DFT results

Formula	Space group	System	experiment	Functional	Remark	Result
ilmenite-type ZnSnO3	R-3	-	band gap = 3.7 eV (powder, optical absorption)	HSE06	-	computed largest eigenvalue gap in the neighborhood of the Fermi level 3.296 eV; computed E_LUMO − E_HOMO 3.296 eV
Ge6SSe3Te2	P1, #1	neutral antisite germanium on the selenium sublattice (site 1 of 3), 36 atoms per supercell	-	HSE06	-	computed largest eigenvalue gap in the neighborhood of the Fermi level 0.203 eV; computed E_LUMO − E_HOMO 0.000 eV
pyrite-type GeN2	-	oxygen substituting for nitrogen, site fraction 1/16	-	GW (G₀W₀@r2SCAN)	-	computed largest eigenvalue gap in the neighborhood of the Fermi level 1.927 eV; computed E_LUMO − E_HOMO 1.927 eV
InAlSe3	Cc, #9	germanium substituting for indium, site fraction 1/6	-	HSE06+D3(BJ)	doubtful: a hybrid seldom loses a moment, so this one has probably kept a false state from its start	computed largest eigenvalue gap in the neighborhood of the Fermi level 1.112 eV; computed E_LUMO − E_HOMO 0.000 eV; net spin magnetisation per cell 0.000 μ_B; maximum spin magnetic moment on a single atom 0.000 μ_B
Li5ReN4	Pmmn, #59	-	-	DD-r2SCANH	-	computed largest eigenvalue gap in the neighborhood of the Fermi level 4.709 eV; computed E_LUMO − E_HOMO 4.709 eV
In4Ga3P2As5	R3m	neutral As-on-P antisite (site 1 of 2), 42-atom cell	-	HSE06	-	computed largest eigenvalue gap in the neighborhood of the Fermi level 0.504 eV; computed E_LUMO − E_HOMO 0.504 eV
Li3RuO4	P2/c, #13	-	-	evGW@r2SCAN	-	computed largest eigenvalue gap in the neighborhood of the Fermi level 3.395 eV; computed E_LUMO − E_HOMO 3.395 eV
chalcopyrite magnesium silicon arsenide	-	scandium substituting for magnesium, site fraction 1/16	undoped MgSiAs2 (I-42d): optical gap = 1.83 eV (at an unstated temperature)	RS-DDH	doubtful: the k-mesh, or the interpolation on it, may be too coarse	computed largest eigenvalue gap in the neighborhood of the Fermi level 1.380 eV; maximum spin magnetic moment on a single atom 0.042 μ_B
Al5Sb3Te3	Pmm2, #25	-	-	MGGAC	-	computed largest eigenvalue gap in the neighborhood of the Fermi level 1.610 eV; computed E_LUMO − E_HOMO 1.610 eV
In3Ga5As8	P1	neutral In vacancy (site 3 of 3), 32-atom cell	-	HSE06	-	computed largest eigenvalue gap in the neighborhood of the Fermi level 0.606 eV; computed E_LUMO − E_HOMO 0.000 eV
In2Al3As3Sb2	Imm2	Sn substituting for Sb (next to 4 Al), 1 in 10	-	HSE06	-	computed largest eigenvalue gap in the neighborhood of the Fermi level 0.877 eV; computed E_LUMO − E_HOMO 0.000 eV
Sc2VO5	I-4, #82	antimony substituting for vanadium (4-fold site), site fraction 1/5	-	HSE06	doubtful	computed largest eigenvalue gap in the neighborhood of the Fermi level 1.760 eV
Li3H3N2	Pm	-	-	HSE06	-	computed largest eigenvalue gap in the neighborhood of the Fermi level 3.366 eV; computed E_LUMO − E_HOMO 3.366 eV
cadmium(II) iodide (CdI2)	-	freestanding sheet	-	HSE06	-	computed largest eigenvalue gap in the neighborhood of the Fermi level 3.480 eV; computed E_LUMO − E_HOMO 3.480 eV
delafossite AgInO2	R-3m	Bi substituting for Ag, 1 in 7	undoped AgInO2 (3-layer polytype, R-3m): band gap = 2.05 eV (powder, diffuse reflectance)	HSE12	-	computed largest eigenvalue gap in the neighborhood of the Fermi level 0.996 eV; computed E_LUMO − E_HOMO 0.855 eV; net spin magnetisation per cell 2 μ_B
rubidium calcium hydride (RbCaH3)	Pm-3m, #221	yttrium substituting for calcium, with 25% yttrium	-	HSE06	-	computed largest eigenvalue gap in the neighborhood of the Fermi level 3.797 eV; computed E_LUMO − E_HOMO 0.000 eV